compound & space group & system & method & remark & result & observed \\
\hline
hexagonal Zr2Sn & No. 194 & - & HISS & - & V/N 21.8 Å³ per atom & - \\
monoclinic H2Ba2SOI2 & No. 8 & - & vdW-DF2 & - & V/N 29.0 Å³ per atom & - \\
tetragonal Li2GaBSe4 & No. 82 & using the Li2GaBS4 cell parameters & GGA-PBEsol & - & frequency of the lowest Γ-point optical mode (negative values denote imaginary frequencies) 56.66 cm-1; mean clamped-ion dielectric constant 6.571; directionally averaged long-wavelength refractive index 2.563; ne − no 0.019 & - \\
orthorhombic ordered CsSnCl2.5I0.5 & No. 38 & - & mBEEF & - & calculated min. direct gap 1.433 eV & - \\
TiSe & P63/mmc & +1% uniaxial strain along [0001], other dimensions held & GGA-PBEsol & - & average nearest-neighbor distance 2.583 Å; shortest center-to-vertex distance in the Se coordination polyhedron 2.583 Å; longest center-to-vertex distance in the Se coordination polyhedron 2.583 Å & - \\
monoclinic Sr3Al2P4 & No. 15 & - & r²SCAN & - & ΔHf -1.20 eV atom⁻¹ & - \\
orthorhombic RuPtO4 & No. 65 & - & PBEsol+DMFT & - & largest screened d-shell local moment in the paramagnetic phase 1.281 μ_B; highest instantaneous on-site magnetic moment of the d electrons 1.855 μ_B & - \\
AgCu2AsTe4 & I-42m & -0.8% biaxial strain in the (001) plane & r2SCAN+D3(BJ) & - & V/N 27.3 Å³ per atom & - \\
Mg7Sn & P-6m2 & - & BEEF-vdW & - & V/N 23.1 Å³ per atom & - \\
RhCu2In & P4/mmm & -1.2% uniaxial strain along [001] & GGA-PBEsol & without LO-TO splitting & highest phonon wavenumber at q = 0 (without LO–TO splitting) 230 cm-1 & - \\
Cd2HgZn3Te6 & P3m1 & - & r²SCAN & - & ΔHf -0.48 eV atom⁻¹ & - \\
monoclinic Na2YInO4 & No. 10 & using the Na2YBiO4 cell parameters & r2SCANh & - & calculated bandgap 3.43 eV & - \\
cubic ZrIrCoAl & No. 216 & - & GGA-PBEsol & - & near-Fermi-level density of states (DOS, window half-width ≈ 0.2 eV) 0.373 states/eV per atom; ⟨vF⟩ 3.738 10⁵ m/s; near-EF spin polarization 61.94 %; maximum spin magnetic moment on a single atom 0.952 μ_B & - \\
CsCl-type RuAl & - & - & GGA-PBEsol & - & near-Fermi-level density of states (DOS, window half-width ≈ 0.2 eV) 0.773 states/eV per atom; ⟨vF⟩ 5.698 10⁵ m/s; direction-averaged ωp 7.904 eV; directionally averaged resistivity–mean free path product 5.511 10⁻¹⁶ Ω m² & - \\
tetragonal Rb2TeCl4I2 & No. 139 & under 4.5 GPa & GGA-PBEsol & - & frequency of the lowest Γ-point optical mode (negative values denote imaginary frequencies) -47.91 cm-1; mean clamped-ion dielectric constant 5.440; directionally averaged long-wavelength refractive index 2.332; ne − no 0.426 & - \\
Al6ZrSn & Amm2 & - & GGA-PBEsol & - & frequency of the lowest Γ-point optical mode (negative values denote imaginary frequencies) 43.33 cm-1 & - \\
cubic MgMo2O4 & No. 227 & - & BLYP & - & calculated bandgap 0.00 eV & - \\
trigonal ordered W0.75Mo0.25STe & No. 156 & (0001) plane strained biaxially by -2% & rVV10 & without LO-TO splitting & highest phonon wavenumber at q = 0 (without LO–TO splitting) 401 cm-1 & - \\
Li2PbS3 & Imm2 & - & PET-MAD-S 1.6 (machine-learned potential) & - & bulk modulus 32 GPa & - \\
tetragonal Ni2CuIn & No. 123 & - & PET-OMat-S (machine-learned potential) & - & V/N 13.3 Å³ per atom & - \\
ScPd2Ga2 & P-3m1 & - & HSE & - & bulk modulus 116 GPa & - \\
orthorhombic PbHgS2 & No. 31 & under 1 GPa & MACE-MPA-0 (machine-learned potential) & without LO-TO splitting & highest phonon wavenumber at q = 0 (without LO–TO splitting) 266 cm-1 & - \\
monoclinic ordered Sc0.5Al0.5N & No. 8 & using the ScGaN2 cell parameters & LDA & - & calculated bandgap 2.49 eV & - \\
GaCl & C2/m & +3.6% shear strain between [100] and [010] & B3LYP & - & calculated min. direct gap 1.708 eV & - \\
trigonal HfZrNbTe6 & No. 156 & (0001) plane strained biaxially by -1.6% & r2SCAN+rVV10 & - & frequency of the lowest Γ-point optical mode (negative values denote imaginary frequencies) 19.91 cm-1 & - \\
In2AlN2Sb & P3m1 & - & optB88-vdW & doubtful & near-Fermi-level density of states (DOS, window half-width ≈ 0.4 eV) 0.169 states/eV per atom & - \\
monoclinic CdAu2GeS2Se2 & No. 5 & - & r²SCAN & - & conduction-band effective mass 0.54 m0 & - \\
fluorite CaF2 & - & +2% [110] uniaxial strain & HISS & - & calculated min. direct gap 10.80 eV & unstrained CaF2 (Fm-3m): smallest direct gap 12.1 eV (far-UV reflectance) \\
GaTaO4 & C2/m & - & HSE & - & calculated bandgap 5.82 eV & GaTaO4 (P2/c): band gap 4.61 eV (powder, diffuse reflectance) \\
orthorhombic BeHgMgTe3 & No. 44 & - & r²SCAN & - & V/N 30.3 Å³ per atom & - \\
rhombohedral ordered Mg0.4Cd0.6S0.6Te0.4 & No. 160 & - & LDA & doubtful: it includes the strain energy of another functional's geometry & ΔHf -0.73 eV atom⁻¹ & - \\
CdHg3SeTe3 & R3m & - & Stillinger-Weber (force field) & - & c44 15.38 GPa; VRH Poisson's ratio 0.333; longitudinal wave speed cL in a polycrystal 2.975 km/s; shear sound speed (polycrystalline) 1.490 km/s; θD from elastic constants 156.3 K & - \\